Calculated properties

| compound | symmetry | theory | unit-cell edge length a [angstrom] | cell length c [angstrom] | lab value |
|---|---|---|---|---|---|
| Au2Nb | P6/mmm | revTPSS | 4.623 | 2.735 | a = 4.61, c = 2.72 Å (diffraction) |